At the r²SCAN level, trigonal CaTiVCoCu in No. 156 (remark: the magnetic order is undecided) shows a net spin moment of 0.1 μB per atom.

At the r2SCAN+rVV10 level, trigonal BePtSe3 in No. 156 shows a volume of 20 A^3/atom.

At the HSE06 level, rhombohedral Li3CaCuTe3 in No. 160 shows a calculated direct band gap of 2.68 eV.

According to r²SCAN, the (101) facet of orthorhombic aluminum orthophosphate in No. 74 has an ionisation energy of 7.5 eV.

According to r2SCAN+U, MnTi2GeO6 in R3 has a volume of 11 A^3/atom.

At the r²SCAN level, tetragonal YbMg11Ni4O16 in No. 139 shows an enthalpy of formation of -2.5 eV per atom.

At the r2SCAN+U level, MnO in P63/mmc shows a maximum local moment m_max of 4.23 Bohr magnetons, a μ_0M_s of 0.00 T and an E(lowest non-FM order) − E(FM) of -99 meV per magnetic atom. Experiment gives MnO (rock-salt, Fm-3m) an ordered moment of 4.7 μB (for Mn).

According to r2SCAN+rVV10, triclinic NbVO4F2 in No. 1 has an enthalpy of formation of -2.9 eV per atom.

At the r2SCAN+rVV10 level, orthorhombic Sb2F5 in No. 65 shows a volume of 21 A^3/atom.

At the r²SCAN level, T1-pentamolybdenum trisilicide shows a shear modulus of 132 GPa and a Young's modulus of 337 GPa. In the lab, it shows a shear modulus of 126 GPa (single crystal, average of single-crystal elastic constants) and a Young's modulus of 323 GPa (single crystal, average of single-crystal elastic constants).

According to r2SCAN+U, CuCdO2 in Pmma has a calculated VBM–CBM gap of 1.1 eV.

According to r²SCAN, orthorhombic Sc2RhO5 in No. 63 has a mass per unit volume of 4.44 g/cm^3, a ΔE vs. competing phases of 149 meV/atom and an energy of cohesion of 6.08 eV per atom.

At the r²SCAN level, orthorhombic YCoAl4 in No. 51 shows an enthalpy of formation of -0.5 eV per atom.

At the r2SCAN+rVV10 level, rhombohedral SrSn2As2 in No. 166 shows an enthalpy of formation of -0.7 eV per atom.

According to r2SCAN+rVV10, orthorhombic AlSbO3S in No. 63 has an enthalpy of formation of -1.8 eV per atom.

At the r²SCAN level, orthorhombic Ti2Zn3Si in No. 25 shows an enthalpy of formation of -0.4 eV per atom.